DFT results

| formula | symmetry | theory | remark | formation energy from the elements [eV atom⁻¹] | measured |
|---|---|---|---|---|---|
| tetragonal YIr2GeP | I4mm | AM05 | - | -0.89 | - |
| cubic Ti6Al2O | Fm-3m | HSE06 | - | -0.89 | - |
| marcasite-type OsP2 | Pnnm | BLYP | doubtful: it includes the strain energy of another functional's geometry | -0.41 | formation enthalpy -31.5 kcal/mol (298 K) |
| tetragonal CsIn4Br5 | I4/m | r2SCAN | - | -1.06 | - |
| trigonal NaYS2 | P-3m1 | SOGGA | - | -1.79 | - |
| cubic Sr8N4Se | F-43m | WC | doubtful: it includes the strain energy of another functional's geometry | -1.01 | - |
| tetragonal CaPdGeSi2 | I4mm | RPA@r²SCAN | - | -0.42 | - |
| tetragonal Cs2HgPbSe4 | I-4 | r2SCAN | - | -0.78 | - |
| hexagonal LaRu2Zn3 | P6/mmm | r²SCAN+SOC | - | -0.19 | - |
| triclinic Zr2S4Br3Cl | P1 | SevenNet-0+D3(BJ) (machine-learned potential) | - | -1.40 | - |
| rhombohedral WMoO6 | R3m | r2SCAN | - | -2.17 | - |
| rhombohedral In4P3Sb | R3m | HSE06 | doubtful: it includes the strain energy of another functional's geometry | -0.26 | - |
| orthorhombic In2S2Se | Immm | r2SCAN | - | -0.66 | - |
| orthorhombic YHS2 | Pmn21 | r²SCAN+D3(BJ) | - | -1.63 | - |
| trigonal Ti2SSe2Te | P3m1 | rVV10 | - | -1.06 | - |
| BaCaZnMg | F-43m | r2SCAN | - | -0.06 | - |
| trigonal HfFeS2 | P-31m | PET-OMat-S (machine-learned potential) | not the ground state | -0.83 | - |
| monoclinic CdHg3Sn4S4 | Cm | PBEsol | - | -0.24 | - |
| RhCuAg3 | Cm | optB88-vdW | - | 0.17 | - |
| MgHfF6 | R-3 | PBEsol | - | -3.71 | - |
| trigonal In4N2PAs | P3m1 | r²SCAN+SOC | - | -0.04 | - |
| trigonal MgCd2Zn5Se8 | P3m1 | PBEsol | - | -0.69 | - |
| tetragonal AlPO4 | I-4 | MACE-MPA-0 (machine-learned potential) | - | -2.84 | AlPO4 (P3221): formation enthalpy -1734 kJ/mol (298.15 K, HF solution calorimetry of Juza et al.) |
| Mg2Ga2S2Se3 | P-3m1 | r²SCAN+D3(BJ)-ATM | - | -1.17 | - |